| Compound | Symmetry | System | Functional | Remark | Top optical phonon [cm⁻¹] | measured |
|---|---|---|---|---|---|---|
| zinc blende MgSe | - | +0.75% biaxial strain in the (111) plane | PBEsol | without LO-TO splitting | 268 | - |
| SiGe | Imm2 | -2.4% biaxial strain in the (001) plane | PET-OMat-S (machine-learned potential) | without LO-TO splitting | 460 | Si0.5Ge0.5 (diamond-type random alloy, Fd-3m): highest zone-centre phonon 490 cm⁻¹ (film, 300 K, Raman scattering) |
| V₃Cu | Cmmm | - | r2SCAN | without LO-TO splitting | 278 | - |
| SnGeSe4 | Cmmm | - | LDA | without LO-TO splitting | 211 | - |
| GaVO₄ | I4₁/a | - | r2SCAN | without LO-TO splitting | 863 | - |
| CaRu₃SnGe | P6̄m2 | - | PBEsol | without LO-TO splitting | 285 | - |
| Y3PtZn2 | P-3m1 | - | PBEsol | without LO-TO splitting | 180 | - |
| LaInSiSn | Pmmm | - | PBEsol | without LO-TO splitting | 200 | - |
| In2GaN3 | P-3m1 | at 20 GPa | PBEsol | without LO-TO splitting | 636 | - |
| MgCdSe₂ | I4̄2d | - | r2SCAN | without LO-TO splitting | 292 | - |
| LuCo4Ga | F-43m | - | r2SCAN | without LO-TO splitting | 317 | - |
| Au₅In | P4/mmm | - | HSE06 | without LO-TO splitting | 152 | - |